First-principles data

Crystal; Symmetry; Case; Method; Result; observed
indium bismuthide (InBi); P4/mmm; external pressure of 1 GPa; DFT (PBEsol); computed E_gap 0.00 eV; -
O6S2Ti; P-3m1; -; r2SCAN+D3(BJ); volume 13.3 Å3/atom; -
SrCrS2; P4/nmm; on the lattice of BaCrS2; PBEsol+DMFT; "largest screened d-shell local moment in the paramagnetic phase 3.756 Bohr magnetons; max. d-shell μ_inst 3.901 Bohr magnetons"; -
θ-tantalum mononitride; P-6m2; -; PET-MAD-S 1.6 (machine-learned potential); volume 10.7 Å3/atom; volume = 10.78 Å³/atom (diffraction)